r2SCAN run on tetragonal Li2Zn3Sn2S8 (space group P-4, #81) finished: K_0 = 46 GPa
r2SCAN run on triclinic Zn3Si5N8 (space group P1, #1) finished: largest atom-resolved magnetic moment = 0.29 μB, magnetisation μ_0M = 0.00 T
r2SCAN run on monoclinic Al3O4(OH) (space group C2, #5), treated as non-magnetic finished: mean atomic volume = 8.0 Å^3/atom
r2SCAN+rVV10 run on tetragonal MgHg2ZnTe4 (space group I-42m, #121) finished: computed direct band gap = 0.78 eV
r2SCAN run on tetragonal TaNb29O31 (130) surface (space group P4, #75) finished: surface energy = 1.53 J/m2
r2SCAN run on Na2ScInSe4 (space group R-3m) finished: ρ = 4.61 g/cc, atomisation energy per atom = 3.76 eV per atom
r2SCAN run on C11b NbSi2 finished: ρ = 5.63 g/cc, signed distance to the hull of all other phases (positive above) = 116 meV/atom, atomisation energy per atom = 5.66 eV per atom, electronic DOS g(E_F) = 0.28 per eV per atom [experimental value: NbSi2 (hexagonal, P6222): density 5.7 g/cm³ (298 K)]
r2SCAN+U run on monoclinic Ni(NO3)2 (space group P21/c, #14) finished: ρ = 3.17 g/cc, signed distance to the hull of all other phases (positive above) = -134 meV/atom
r2SCAN+rVV10 run on rhombohedral NaLuTe2 (space group R-3m, #166) finished: mean atomic volume = 30.0 Å^3/atom
HSE06 run on wurtzite InSb finished: computed bandgap = 0.36 eV [experimental value: InSb (sphalerite, F-43m): band gap 0.18 eV (at Γ)]
r2SCAN run on trigonal Zr7N8 (0001) surface (space group P-3m1, #164) finished: surface energy = 0.81 J/m2
r2SCAN run on Ti4WSi5As5 (space group P4/n), (001) surface finished: electron work function = 5.07 eV
r2SCAN+rVV10 run on rhombohedral AsI3 (space group R-3, #148) finished: ρ = 5.01 g/cc, signed distance to the hull of all other phases (positive above) = -77 meV/atom, atomisation energy per atom = 2.05 eV per atom [experimental value: density 4.73 g/cm³ (hexagonal, 298 K), cohesive energy 1.76 eV per atom (heats of formation)]
r2SCAN run on hexagonal Y5MnGa3 (space group P63/mcm, #193) finished: E_f = -0.45 eV per atom
r2SCAN+U run on orthorhombic Ba7CuFe8As16O44 (space group Amm2, #38) finished: K_0 = 65 GPa
r2SCAN run on cubic PrTi2Al20 (space group Fd-3m, #227) finished: mean atomic volume = 17.0 Å^3/atom [experimental value: volume 17.35 Å³/atom (298 K, diffraction)]
r2SCAN+rVV10 run on trigonal Lu2O2S (space group P-3m1, #164) finished: static dielectric constant for point-charge screening = 13.0
HSEsol run on NaCl-type CdS finished: mean atomic volume = 19.6 Å^3/atom [experimental value: CdS (F-43m): volume 24.81 Å³/atom (diffraction)]
r2SCAN run on V2S3 (space group P6322) finished: mean atomic volume = 16.2 Å^3/atom
r2SCAN run on triclinic Lu12Zr11PO41N (space group P1, #1) finished: ρ = 6.78 g/cc, signed distance to the hull of all other phases (positive above) = 100 meV/atom, atomisation energy per atom = 7.24 eV per atom
r2SCAN+rVV10 run on triclinic Zn12Sn5Si7N24 (space group P1, #1) finished: magnetic moment per atom = 0.00 μB/atom
HSE06 run on tetragonal RbTlMgSnO4 (space group I-4, #82) finished: mean atomic volume = 18.2 Å^3/atom
r2SCAN run on cubic Fe2MnSi (space group Fm-3m, #225), elements: metals finished: lowest antisite pair formation energy = -0.07 eV
r2SCAN run on orthorhombic CaLaAlSi (001) surface (space group Amm2, #38) finished: surface energy = 0.59 J/m2